| Crystal | Space group | Case | Functional | Remark | Calculated bandgap [eV] | measured |
|---|---|---|---|---|---|---|
| LaCuOI2 | #11 | - | HSE06 | - | 3.32 | - |
| Ba2NiTiO6 | #160 | - | HSE06 | - | 2.70 | - |
| Cd4Te3Se | #121 | - | HSE06 | - | 1.43 | - |
| plumbous fluoride | #136 | - | HSE06 | - | 4.88 | PbF2 (cubic, Fm-3m): band gap 5.0 eV |
| Sb8Se9S3 | #2 | - | HSE06+D3 | - | 1.44 | - |
| Er6PtI10 | #2 | NM calculation | r2SCAN+rVV10 | 4f levels left out | 0.80 | - |
| cadmium tin diarsenide | #160 | - | r2SCAN+rVV10 | - | 0.00 | CdSnAs2 (I-42d): band gap 0.26 eV |
| As2S7 | #44 | - | G0W0 with spin-orbit coupling | - | 2.83 | - |
| BiCuSI2 | #156 | - | r2SCAN+rVV10 | - | 0.42 | - |
| disilver chromate | #70 | - | r2SCAN | - | 0.73 | Ag2CrO4 (phase not stated): band gap 1.8 eV (approximate value) |
| La5YTi6Sb6O36 | #5 | - | HSE06 | - | 4.74 | - |
| Ca4GeSi | Pmc21 | - | HSE06 | - | 0.69 | - |